Simulation summary

Ir5Pt (Cmmm), +2% biaxial strain in the (001) plane by r2SCAN → unit cell dimension a 3.932 Å, lattice parameter b 11.84 Å, c-axis lattice parameter 3.791 Å, volumetric mass density 21.75 g/cm³, nearest-neighbor distance averaged over all atoms 2.696 Å, minimum distance from Ir to its nearest neighbors 2.678 Å
Hg₂Cd₃S₄Se (#160), +2% isotropic strain within the (0001) plane by HISS → calculated energy band gap 1.16 eV
NaPbIrH6 (F-43m) by LC-ωPBE → B_0 47 GPa
PoTeCl2 (C2/m) by PET-MAD-S 1.6+D3(BJ) (machine-learned potential) → average volume per atom 29.1 Å³/atom
HfTa₅C₆ (#164) by PBEsol → average volume per atom 11.1 Å³/atom
CuC2NH2Br (P-1), -1.2% biaxial strain in the (010) plane by r2SCAN+D4 → calculated minimum vertical band gap 1.279 eV
Ti₅SiMo₂Ru₄ (#139) by PBEsol → ΔE_f -0.57 eV atom⁻¹
beta-Nb₂C by r2SCAN+SOC → density of electronic states g(E) within roughly 0.2 eV on either side of the Fermi level 0.416 states/eV per atom
NbO-type WN, +1% isotropic strain within the (001) plane by OFR2 → average volume per atom 11.7 Å³/atom [observed: unstrained WN (P-6m2): volume = 10.23 Å³/atom (diffraction)]
CdHg₂Zn₂Te₅ (#160) by HISS+SOC → calculated energy band gap 0.93 eV
Zn₂GeSiAs₄ (#82) by optB88-vdW → ΔE_f -0.17 eV atom⁻¹
ZrVO₄ (#7) by PET-OMat-S (machine-learned potential) → polycrystalline shear modulus in the Voigt-Reuss-Hill approximation 83.51 GPa, VRH-averaged elastic modulus E 218.7 GPa, VRH Poisson's ratio 0.309, isotropic aggregate V_P 7.665 km s⁻¹, speed of sound (shear waves, polycrystal) 4.028 km s⁻¹, Θ_D (elastic) 601.5 K